Computed values

formula & space group & system & functional & calculated band gap Eg [eV] & observed \\
\hline
LaSc2LuO6 & R32 & - & DFT-HSE06 & 5.40 & - \\
CdZnO2 & P3m1 & - & HSEsol & 1.37 & - \\
α-Li3N & - & biaxially strained by +1% in the (0001) plane & HSE06@PBE & 2.05 & unstrained Li3N (hexagonal alpha-Li3N, P6/mmm): band gap = 2.18 eV (single crystal, optical measurement) \\
CdZnCl4 & C2/m & +2.4% biaxial strain in the (100) plane & DFT (LDA) & 3.08 & - \\
AlBN2 & P3m1 & -0.8% biaxial strain in the (0001) plane & GW (G0W0@PBEsol) & 5.47 & - \\
CdZrO2Br2 & P4mm & 4 GPa & PBE+D3(BJ) & 1.21 & - \\
Na2ZnSiO4 & Pc & biaxially strained by +2.4% in the (001) plane & HSE06@PBE & 5.04 & - \\
cubic SrTiO3 & - & biaxially strained by +0.75% in the (001) plane & DFT-r2SCAN & 2.23 & unstrained SrTiO3 (cubic perovskite, Pm-3m): band gap = 3.25 eV \\